Computed values

| Formula | Space group | System | Functional | Remark | Result | experiment |
|---|---|---|---|---|---|---|
| orthorhombic lithium magnesium nitride | - | - | DFT (r2SCAN) | - | crystallographic density D_x 2.43 g/cm³; energy above the lowest-energy combination of other phases -63 meV/atom; cohesive energy E_c 3.47 eV/atom | LiMgN (antifluorite type): density 2.41 g/cm³ |
| CdSiP2 | I-42d | - | DFT (r2SCAN) | - | crystallographic density D_x 3.96 g/cm³; energy above the lowest-energy combination of other phases -114 meV/atom; cohesive energy E_c 3.42 eV/atom | density 3.97 g/cm³ (298 K, pycnometry) |
| Ag4Ir3O32S8W | P-1 | - | r²SCANh | - | crystallographic density D_x 5.33 g/cm³; energy above the lowest-energy combination of other phases 54 meV/atom | - |
| Bi5O12Ru2(11-2) | C2/m | - | DFT (r2SCAN) | - | specific surface energy 0.45 J m-2 | - |
| Mg4MnSeTe4 | I-4 | - | r²SCAN+rVV10 | - | bulk modulus K 42 GPa | - |
| MgZn3Se4 | P-43m | - | DFT (r2SCAN) | - | magnetic moment per atom 0.00 μB/atom | - |
| F48Hf8SrZn7 | R-3 | spin-restricted | PBE0 | - | atomic volume 16.2 A^3/atom | - |
| lead zirconate titanate 50/50 (Pb2ZrTiO6) | P4mm | Li in an interstitial position (Li_i) | DFT (r2SCAN) | may include the filling of a band | binding energy E_b of one inserted Li atom -0.09 eV; insertion voltage V_ins (one Li atom added) -0.09 V | - |
| Ca8CoMn15Sb16 | Cm | - | r²SCAN+rVV10 | - | magnetic moment per atom 0.19 μB/atom | - |
| Ba3MoN3(0001) | R-3 | - | DFT (r2SCAN) | - | specific surface energy 0.51 J m-2 | - |
| Cd3O2S | Cmc2_1 | - | hybrid DFT (HSE06) | - | enthalpy of formation -0.92 eV/atom | - |
| Ti7RuO16 | Immm | - | r²SCANh | - | crystallographic density D_x 4.63 g/cm³; energy above the lowest-energy combination of other phases 27 meV/atom | - |
| GeK2O4Zn | Pca2_1 | - | DD-r²SCANH with spin-orbit coupling | - | E_g^dir − E_g (DD-r2SCANH) 0.02 eV | - |
| InS6Sc3 | I4_1/amd | - | DFT (r2SCAN) | - | crystallographic density D_x 3.19 g/cm³; energy above the lowest-energy combination of other phases 13 meV/atom; cohesive energy E_c 5.05 eV/atom | - |
| hexagonal strontium monoaluminate | P6_3 | start: r²SCAN | G0W0@r²SCAN | - | lowest direct r2SCAN+G0W0 bandgap 7.19 eV; direct QP gap minus fundamental QP gap (G_0W_0 from r2SCAN) 0.00 eV | SrAl2O4 (P21): band gap 6.5 eV |
| Ag2CdSSnTe3 | Cm | - | r²SCAN+rVV10 | - | crystallographic density D_x 5.83 g/cm³; energy above the lowest-energy combination of other phases 53 meV/atom; cohesive energy E_c 2.98 eV/atom | - |